Mg3Ga (space group Cmcm) / r2SCAN meta-GGA / E$_{f}$ -0.11 eV per atom
ordered NiTe$_{0.25}$S$_{0.25}$Se$_{1.5}$ (space group #8) / r²SCAN+D3(BJ) / E$_{f}$ -0.33 eV per atom
TiRu2Si (space group Fm-3m) / DFT-LDA (remark: doubtful: it includes the strain energy of another functional's geometry) / E$_{f}$ -0.91 eV per atom
Hf3ZrCo4Ni4In4 (space group P-43m) / BEEF-vdW (remark: doubtful) / E$_{f}$ -0.31 eV per atom
MgAu$_{2}$AgAl$_{2}$ (space group #164) / BLYP (remark: doubtful: it includes the strain energy of another functional's geometry) / E$_{f}$ -0.39 eV per atom
TlAgMnSnBr6 (space group R3) / PET-OMat-S (machine-learned potential) / E$_{f}$ -0.82 eV per atom
V$_{2}$MoCr (space group #123) / SevenNet-0 (machine-learned potential) / E$_{f}$ -0.14 eV per atom
ZnMoN$_{2}$ (space group #186) / HSE06 hybrid DFT (remark: doubtful: it includes the strain energy of another functional's geometry) / E$_{f}$ -0.31 eV per atom
Ni8Si7Ge (space group R3) / OFR2 (remark: doubtful: it includes the strain energy of another functional's geometry) / E$_{f}$ -0.33 eV per atom
ordered ZnSi$_{0.75}$Ge$_{0.25}$As$_{2}$ (space group #5) / SevenNet-l3i5 (machine-learned potential) / E$_{f}$ -0.16 eV per atom
ScSeS (space group C2/m) / r²SCAN+SOC (remark: doubtful: it includes the strain energy of another functional's geometry) / E$_{f}$ -1.73 eV per atom
Ca$_{3}$RhCu (space group #11) / r2SCAN meta-GGA / E$_{f}$ -0.24 eV per atom
YbHg$_{2}$ (space group #191) / HSE06 hybrid DFT (remark: doubtful: it includes the strain energy of another functional's geometry) / E$_{f}$ -0.47 eV per atom
Ba$_{3}$HfSn$_{2}$O$_{9}$ (space group #164) / WC (remark: doubtful: it includes the strain energy of another functional's geometry) / E$_{f}$ -2.69 eV per atom
Zn$_{3}$Al$_{3}$Ga$_{2}$ (space group #166) / DFT (PBEsol) / E$_{f}$ 0.03 eV per atom
YFeO$_{3}$ orthoferrite / HSE06 hybrid DFT (remark: doubtful: it includes the strain energy of another functional's geometry) / E$_{f}$ -2.57 eV per atom
Ag8In3 (space group C2/m) / HSE06 hybrid DFT (remark: doubtful: it includes the strain energy of another functional's geometry) / E$_{f}$ -0.07 eV per atom
Hf$_{6}$HgBiPb (space group #174) / r²SCAN+rVV10 / E$_{f}$ -0.14 eV per atom
Ca3Zn (space group Pnma) / HSE06 hybrid DFT (remark: doubtful: it includes the strain energy of another functional's geometry) / E$_{f}$ -0.10 eV per atom
GaAl2Sb3 (space group Cc) / DFT (PBEsol) / E$_{f}$ -0.12 eV per atom
In3Ga4P7 (space group R3m) / PET-OMAD-S+D3(BJ) (machine-learned potential) / E$_{f}$ -0.25 eV per atom
TiSn$_{4}$S$_{9}$Se (space group #8) / rVV10 / E$_{f}$ -0.63 eV per atom
Mg$_{2}$ScTiRh$_{2}$Pt$_{2}$ (space group #111) / MS-B86bl (remark: doubtful: it includes the strain energy of another functional's geometry) / E$_{f}$ -0.87 eV per atom
V$_{2}$Ta$_{3}$Nb$_{2}$C$_{7}$ (space group #160) / DFT (PBEsol) / E$_{f}$ -0.60 eV per atom
Al$_{2}$SnTe (space group #122) / HSE06 hybrid DFT / E$_{f}$ -0.18 eV per atom
MoS$_{7}$SeTi$_{2}$Zr (space group Cm, monoclinic) / r2SCAN meta-GGA (remark: doubtful: it includes the strain energy of another functional's geometry) / E$_{f}$ -1.33 eV per atom
Ca$_{2}$ScPd$_{3}$ (space group #123) / BEEF-vdW (remark: doubtful: it includes the strain energy of another functional's geometry) / E$_{f}$ -0.76 eV per atom
ordered ZrTa$_{0.5}$Nb$_{0.5}$Ni$_{2}$Ge$_{4}$ (space group #107) / HSE06 hybrid DFT (remark: doubtful: it includes the strain energy of another functional's geometry) / E$_{f}$ -0.48 eV per atom
CuHg$_{2}$GaTe$_{4}$ (space group #121) / TM (remark: doubtful: it includes the strain energy of another functional's geometry) / E$_{f}$ -0.11 eV per atom
YTlGeBr$_{6}$ (space group #149) / DFT-LDA (remark: doubtful: it includes the strain energy of another functional's geometry) / E$_{f}$ -1.49 eV per atom
ZrNb3Fe4P4 (space group Pm) / r2SCAN meta-GGA / E$_{f}$ -0.83 eV per atom
Co$_{2}$Al$_{5}$ (space group #194) / AM05 (remark: doubtful: it includes the strain energy of another functional's geometry) / E$_{f}$ -0.47 eV per atom [experiment: formation enthalpy = -290 kJ/mol (experimental value quoted from de Boer et al.)]